orthorhombic In2Ga2AlN5 (space group Imm2), +1% (001) biaxial strain by GGA-PBEsol => lattice parameter along the a axis 3.316 Å, unit-cell parameter b 16.62 Å, lattice parameter c 4.632 Å, calculated density 6.063 g/cm^3, mean nearest-neighbor separation 1.973 Å, shortest Al–neighbor distance in the first coordination shell 1.902 Å
tetragonal SnGeSi6 (space group P-42m) by GGA-PBEsol => lowest q = 0 optical phonon frequency ν_opt (minus sign if imaginary) 75.93 cm^-1
CuPt-ordered Ga2PAs (space group R3m) by GFN1-xTB (tight binding) => lowest q = 0 optical phonon frequency ν_opt (minus sign if imaginary) 58.81 cm^-1
Fe (space group Fm-3m) by GGA-PBE (remark: doubtful) => second-order elastic constant C44 242.1 GPa, Poisson's ratio (Voigt–Reuss–Hill average) 0.247, longitudinal sound speed in the polycrystalline material 7.609 km s⁻¹, transverse wave speed cT in a polycrystalline solid 4.409 km s⁻¹, elastic Debye temperature θD 668.4 K [expt.: Fe (Im-3m): Poisson's ratio 0.28 (welded), longitudinal speed of sound 5.9 km/s (isotropic material), transverse speed of sound 3.178 km/s (298 K, quasi-isotropic); Fe (α (bcc), Im-3m): Debye temperature 470 K (ferromagnetic)]
nickeline (NiAs) (space group P63/mmc), at 10 GPa by AM05 => mean atomic volume 13 Å^3/atom [expt.: NiAs (P63/mmc) at ambient pressure: volume 14.07 Å³/atom (diffraction)]
WS2, sheet, +1.5% biaxial strain in its plane by GGA-PBE => theoretical Eg^dir 1.643 eV
cubic MoV2 (space group Fd-3m) by PET-OMAD-S (machine-learned potential) => mean atomic volume 14 Å^3/atom
trigonal MgSiN2 (magnesium silicon nitride) (space group P3m1) by GGA-PBE (remark: without LO-TO splitting) => ω_max(Γ) 1024 cm^-1 [expt.: MgSiN2 (wurtzite-derived orthorhombic, Pna21): highest zone-centre phonon 1026 cm⁻¹ (powder, Raman)]
tetragonal Ti6MgAlC2 (space group P4/mmm) by GGA-PBEsol => theoretical band gap 0.0 eV
monoclinic Sn2SSe3 (space group P2/m), +3.6% (001) biaxial strain by HSE06@PBE => theoretical band gap 0.7 eV
orthorhombic Co2Pt3PdNi2 (space group Pmm2) by revTPSS => mean density of states in a window of roughly ±0.2 eV centred on EF 1.106 states/eV per atom, spin polarisation near the Fermi level -60.81 %, largest local magnetic moment (spin contribution) 2.004 μ_B
fluorite-type Al2Cu (space group Fm-3m), -1.5% (001) biaxial strain by PET-OMat-S (machine-learned potential) => mean atomic volume 16 Å^3/atom [expt.: unstrained Al2Cu (I4/mcm): volume 14.96 Å³/atom (diffraction)]
thortveitite-type magnesium pyroarsenate by PBE0 => theoretical band gap 5.9 eV
monoclinic Pd4GeSi (space group C2/m) by MACE-MPA-0 (machine-learned potential) (remark: doubtful) => mean atomic volume 16 Å^3/atom
CsCl-type ruthenium monosilicide (space group Pm-3m), +2% (001) biaxial strain by GGA-PBEsol => mean atomic volume 13 Å^3/atom
ScZnInO4 (space group R3m) by LDA => CBM effective mass 0.25 mₑ